Calculations on the (11-20) surface of MgSiO3 [R3c] (4.8 Å film) with r2SCAN+rVV10 yield a conduction band minimum below the vacuum level of 2.57 eV.
Calculations on an isolated sheet of CdI2-type NiO2 (layer count 3) with vdW-DF yield a conduction band minimum below the vacuum level of 7.43 eV.
Calculations on a (010) slab of Na2S [Pnma] (10.8 Å thick film) with r2SCAN meta-GGA yield a conduction band minimum below the vacuum level of 1.91 eV.
With GGA-PBE, we obtain for a (11-20) slab of CsBrF6 [R-3] (8.0 Å thick film) a conduction band minimum below the vacuum level of 4.36 eV.
Calculations on an isolated sheet of ScSbSe2Te [R3m] (1 ML) with DFT-LDA (remark: doubtful) yield a conduction band minimum below the vacuum level of 4.20 eV.
Calculations on a (10-10) slab of Sc2InN3 [P-3m1] (11.1 Å thick film) with GGA-PBE yield a conduction band minimum below the vacuum level of 3.42 eV.
Calculations on an isolated sheet of Bi3SbS3Te3 [Pm] (1 ML) with HSE06@PBE (remark: doubtful) yield a conduction band minimum below the vacuum level of 4.57 eV.
Calculations on a (010) slab of Hf3TiO8 [Immm] (10.1 Å thick film) with GGA-PBE yield a conduction band minimum below the vacuum level of 4.94 eV.
With r2SCAN meta-GGA, we obtain for a (101) slab of Bi2O2S [I4/mmm] (11.1 Å thick film) a conduction band minimum below the vacuum level of 2.93 eV.
Calculations on the (11-20) surface of Al3As2Sb [P3m1] (8.3 Å film) with HSE06@PBE yield a conduction band minimum below the vacuum level of 3.91 eV.
Calculations on a (110) slab of sphalerite (ZnS) (7.6 Å thick film) with GGA-PBEsol yield a conduction band minimum below the vacuum level of 3.60 eV. As measured, it has an electron affinity of 3.8 eV ((110) face, photoemission ionisation energy minus band gap).
With WC, we obtain for a (11-20) slab of AgInTe2 [R3m] (4.7 Å thick film) a conduction band minimum below the vacuum level of 3.86 eV.